Simulation summary

r²SCAN predicts that the ZrNbO$_{4}$(010) surface (C2/m) has an E$_{surf}$ of 0.8 J/m². r²SCAN+rVV10 predicts that Li$_{3}$LaBi$_{2}$ (P$\bar{3}$m1) has a calculated density of 6.60 g/cm^3, a decomposition energy (negative if stable) of -32 meV/atom and a cohesion energy of 3.24 eV/atom. r²SCAN gives Fe2P-type Pt$_{2}$Ge a calculated density of 16.55 g/cm^3, a decomposition energy (negative if stable) of 69 meV/atom, a cohesion energy of 5.44 eV/atom and an electronic density of states at the Fermi level N(E$_{F}$) of 0.19 per eV per atom. r²SCAN gives Sc$_{2}$Ni$_{2}$Zn (P4/mbm) a modulus of rigidity of 33 GPa and an E-modulus of 90 GPa. r²SCAN gives Y$_{2}$MgGa$_{2}$ (P4/mbm) a calculated density of 4.87 g/cm^3, a decomposition energy (negative if stable) of 18 meV/atom, a cohesion energy of 3.77 eV/atom and an electronic density of states at the Fermi level N(E$_{F}$) of 0.57 per eV per atom. r²SCAN+rVV10 gives the Y$_{2}$Ga(112) surface (Pnma) (remark: perhaps lowered by a distortion) an E$_{surf}$ of 1.3 J/m². r²SCAN gives Ca$_{6}$Rh$_{2}$In (Immm) a magnetization M of 0.0 μB/atom. Meep, on r²SCAN with the gap of HSE06 gives KPaO3 (Pm-3m) an efficiency η of a metalens zone (λ = 365 nm) of 53.3 %. r²SCAN gives MoMn$_{3}$B$_{4}$ (Pmm2) a calculated density of 7.01 g/cm^3, a decomposition energy (negative if stable) of 18 meV/atom, a cohesion energy of 5.48 eV/atom and an electronic density of states at the Fermi level N(E$_{F}$) of 0.28 per eV per atom. r²SCAN gives Ta$_{3}$S$_{2}$ (Aem2) a calculated density of 11.00 g/cm^3, a decomposition energy (negative if stable) of -45 meV/atom, a cohesion energy of 6.84 eV/atom and an electronic density of states at the Fermi level N(E$_{F}$) of 0.07 per eV per atom. r²SCAN gives TiAg$_{3}$ (P4/nmm) an enthalpy of formation of 0.0 eV/atom. When CdF2 (Fm-3m) is measured, the highest zone-centre phonon is 315 cm⁻¹ (300 K, Raman scattering). r²SCAN0 gives CdF2 (P42/mnm) (remark: without LO-TO splitting) a maximum zone-center phonon frequency (no LO-TO splitting) of 477 cm⁻¹. Boltzmann equation in r²SCAN gives Cu$_{2}$Ga$_{2}$TeSe$_{3}$ (C2) a coherence fraction κ$_{C}$/(κ$_{P}$ + κ$_{C}$) at 300 K from r2SCAN BTE calculations of 1.51 %, a ratio of largest to smallest principal lattice thermal conductivity at 300 K from the phonon Boltzmann equation at the r²SCAN level of 1.17, a smallest principal value of the lattice thermal conductivity tensor at 300 K from the Boltzmann transport equation with r²SCAN of 6.50 W/mK, an average frequency-normalised phonon linewidth at 300 K (Boltzmann transport, r2SCAN) of 1.71 % and a κ$_{l}$,avg (300 K, phonon BTE, r2SCAN) of 7.05 W/mK. HSE gives NdOSe (Cmce) (remark: 4f levels left out) a theoretical band-gap energy of 1.2 eV. r²SCAN+rVV10 predicts that the AgInSiS$_{4}$(301) surface (I$\bar{4}$) has an E$_{surf}$ of 0.6 J/m². r²SCAN gives Ca$_{3}$SnTe$_{4}$ (P4/mmm) a theoretical band-gap energy of 0.8 eV.